DFT results

Task: estimate the r²SCAN+rVV10 result for trigonal SiBCP (P3m1, trigonal).
Answer: calculated bandgap 0.93 eV

Task: estimate the HSE06 result for TlPa7O19 (P-6c2).
Answer: calculated bandgap 3.04 eV

Q: What does HSE06 give for orthorhombic ScLaSe3 (Pnma, orthorhombic)?
A: The calculated bandgap is 2.25 eV.

Task: estimate the r²SCAN result for hcp Cu (P63/mmc) (no spin).
Answer: calculated bandgap 0.00 eV
In experiments on Cu (phase not stated), the band gap is 0 eV (a metal, no gap).

Task: estimate the DD-r²SCANH with spin-orbit coupling result for wurtzite GaAs (P63mc).
Answer: calculated bandgap 1.26 eV
In experiments on GaAs (phase not stated), the band gap is 1.4 eV (n+ layer, rounded value).

Task: estimate the HSE06 result for cubic V3P2O8 (P4332, cubic).
Answer: calculated bandgap 3.81 eV

Q: What does HSE06 give for monoclinic Bi2O6C4 (C2/m, monoclinic)?
A: The calculated bandgap is 3.40 eV.

Task: estimate the HSE06 result for Be3SiPS2Cl3 (I212121).
Answer: calculated bandgap 3.84 eV

Q: What does HSE06 give for MgCr2Pt9 (P4/mmm)?
A: The calculated bandgap is 0.00 eV.

Task: estimate the r²SCAN result for tetragonal Rh5FeSm2B2 (P4/mbm, tetragonal) (remark: 4f levels left out).
Answer: calculated bandgap 0.00 eV

Task: estimate the HSE06 result for monoclinic Y2Ca3GeS4 (Cm, monoclinic).
Answer: calculated bandgap 0.69 eV

Task: estimate the an optimally tuned hybrid with spin-orbit coupling result for tetragonal CdRbAs (P4/nmm, tetragonal).
Answer: calculated bandgap 0.76 eV

Q: What does r²SCAN give for CsPaO3 (Fd-3m)?
A: The calculated bandgap is 3.32 eV.

Q: What does HSE06+D3 give for orthorhombic TiCdO3 (Pnma, orthorhombic)?
A: The calculated bandgap is 3.81 eV.
Experimentally, it has a band gap of 2.8 eV (powder, diffuse reflectance).

Q: What does r²SCANh give for tetragonal AgPH2S (P-4, tetragonal)?
A: The calculated bandgap is 2.51 eV.

Q: What does HSE06 give for ZnSe?
A: The calculated bandgap is 2.48 eV.
When it is measured, the band gap is 2.58 eV (298 K).

Task: estimate the r²SCAN+U+rVV10 result for tetragonal GeTaMoO6 (P42nm, tetragonal).
Answer: calculated bandgap 1.92 eV

Q: What does HSE06 give for triclinic UY7Tl4Cl28 (P1, triclinic)?
A: The calculated bandgap is 2.59 eV.

Q: What does HSE06 give for K8Sr8PbSn7HCl38F (P1)?
A: The calculated bandgap is 3.97 eV.

Task: estimate the HSE06 result for trigonal Ga18Lu17TlO54 (P3m1, trigonal).
Answer: calculated bandgap 4.14 eV

Q: What does r²SCAN+U give for tetragonal Ti3AlO8 (P-4m2, tetragonal)?
A: The calculated bandgap is 0.00 eV.

Q: What does HSE06 give for cubic GeAs4Se8 (F-43m, cubic)?
A: The calculated bandgap is 0.89 eV.

Task: estimate the HSE06 result for CdI (P-3m1).
Answer: calculated bandgap 2.55 eV

Task: estimate the HSE06 result for tetragonal Sr3SiO5 (P4/ncc, tetragonal).
Answer: calculated bandgap 5.55 eV

Q: What does G0W0 with spin-orbit coupling give for Li3Ga3As4O12 (I-43d)?
A: The calculated bandgap is 6.86 eV.

Task: estimate the r²SCAN+rVV10 result for monoclinic Ga2La4AsN5 (C2/c, monoclinic).
Answer: calculated bandgap 1.05 eV

Q: What does r²SCAN give for orthorhombic PdY (Cmcm, orthorhombic)?
A: The calculated bandgap is 0.00 eV.

Q: What does HSE06 give for monoclinic As2O5 (C2/c, monoclinic)?
A: The calculated bandgap is 3.99 eV.

Q: What does HSE06 give for monoclinic Er2SrTe4 (P2/m, monoclinic) (remark: 4f levels left out)?
A: The calculated bandgap is 1.27 eV.

Q: What does r²SCAN+rVV10 give for triclinic GaIn2AgTe3Se2 (P1, triclinic)?
A: The calculated bandgap is 0.78 eV.

Task: estimate the HSE06 result for orthorhombic ZnSiO3 (Pnma, orthorhombic).
Answer: calculated bandgap 5.17 eV

Task: estimate the HSE06 result for rhombohedral NaSiO4H3 (R-3, rhombohedral).
Answer: calculated bandgap 7.11 eV